DFT results

With PBEsol, we obtain for InGaB2N4 in I-42m an electron effective mass of 0.28 electron masses. With WC, we obtain for trigonal BeSe2Zn in P3m1 (-3% uniaxial strain along [0001]) a volume of 19.3 Å³ per atom. Calculations on trigonal BeCd2Te3 in P3m1 with r²SCAN yield a lowest optical phonon at the zone centre (negative if imaginary) of 27.03 cm⁻¹, a mean lattice thermal conductivity at 300 K of 3.863 W/(m K), a lattice thermal conductivity across the c axis at 300 K of 3.815 W/(m K), a lattice thermal conductivity along the c axis at 300 K of 3.959 W/(m K) and a mean lattice thermal conductivity at 300 K with a single isotope of each element of 3.939 W/(m K). Calculations on trigonal BaSi2 in P-3m1 (+1.5% biaxial strain in the (0001) plane, other dimensions held) with PBEsol+D3 yield a density of states within about 0.2 eV of the Fermi level of 0.392 states/eV per atom, a mean Fermi velocity of 5.887 10⁵ m/s, an energy relative to the unstrained cell of 5.399 meV/atom and a mean in-plane stress, positive in tension of 2.215 GPa. With r²SCAN, we obtain for CrN in P-62m a magnetic moment of 0.62 μB per atom. Calculations on monoclinic AlBaInPt in Cm with optB88-vdW (remark: doubtful) yield a density of states within about 0.4 eV of the Fermi level of 0.608 states/eV per atom. With PBEsol, we obtain for monoclinic CGe2Si4Sn in Cm (-1.5% biaxial strain in the (001) plane) a volume of 18.7 Å³ per atom. Calculations on orthorhombic SeSi in Cmc21 with r2SCAN+D3(BJ) yield a lattice constant a of 3.501 Å, a lattice constant b of 14.05 Å, a lattice constant c of 3.962 Å, a density of 3.648 g/cm³, a mean distance to the nearest neighbour of 2.298 Å and a mean distance from Si to its 4 nearest neighbours of 2.329 Å. Calculations on rhombohedral As5Ga3In4N2 in R3m with PBEsol (remark: without LO-TO splitting) yield a highest zone-center phonon of 512 cm⁻¹. Calculations on rhombohedral Rh5Sn in R32 with MACE-MPA-0 (machine-learned potential) yield a formation energy of -0.14 eV per atom. With SCAN0, we obtain for rhombohedral B7NSb6 in R3 a calculated band gap of 2.56 eV. With SOGGA11, we obtain for orthorhombic ordered VGe0.5Sn0.5 in Pmm2 a formation energy of 0.04 eV per atom. With HSE06, we obtain for elpasolite Cl6Cs2LiY a calculated smallest direct gap of 6.424 eV. When Cl6Cs2LiY (Fm-3m) is measured, the band gap is 7.5 eV (estimate from optical spectroscopy). With PBEsol, we obtain for orthorhombic Be2Se4TeZn3 in Imm2 a formation energy of -0.61 eV per atom. With PBEsol+DMFT, we obtain for cubic Co4NbRh in F-43m a largest lasting moment of a d shell in the paramagnet of 0.626 μB, a largest instantaneous moment of a d shell of 1.750 μB and a mass enhancement of the quasiparticles of 1.870. With PBEsol, we obtain for orthorhombic Au2Cu in Immm (on the lattice of Au2Ag) a density of states within about 0.2 eV of the Fermi level of 0.304 states/eV per atom and a mean Fermi velocity of 10.40 10⁵ m/s. Calculations on orthorhombic CsKSiTe4Zn in I222 with r²SCAN yield a volume of 35.1 Å³ per atom. Calculations on FrInO2 in I-42d (+2% uniaxial strain along [100]) with r²SCAN (remark: without LO-TO splitting) yield a highest zone-center phonon of 682 cm⁻¹. With r²SCAN, we obtain for Cd2Zn3S4Te in R3m (on the lattice of Mg2Zn3S4Te) a mean distance to the nearest neighbour of 2.389 Å and a mean distance from the Cd site to its first shell of neighbours of 2.580 Å. With PBEsol, we obtain for BeHgZnTe3 in Imm2 a lowest optical phonon at the zone centre (negative if imaginary) of 29.11 cm⁻¹. Calculations on K2TiO3 in Imm2 with PBEsol (remark: without LO-TO splitting) yield a highest zone-center phonon of 823 cm⁻¹. With r²SCAN, we obtain for trigonal BrCl2Na3 in P-3m1 a formation energy of -2.03 eV per atom. With r²SCAN, we obtain for monoclinic NbTa4W in C2/m (-1.6% biaxial strain in the (010) plane) a lattice constant a of 10.22 Å, a lattice constant b of 3.319 Å, a lattice constant c of 6.472 Å, a density of 15.95 g/cm³, a mean distance to the nearest neighbour of 2.791 Å and a shortest distance from Nb to its first shell of neighbours of 2.815 Å. With r2SCAN+SOC, we obtain for orthorhombic As2La3N in Immm a formation energy of -1.56 eV per atom.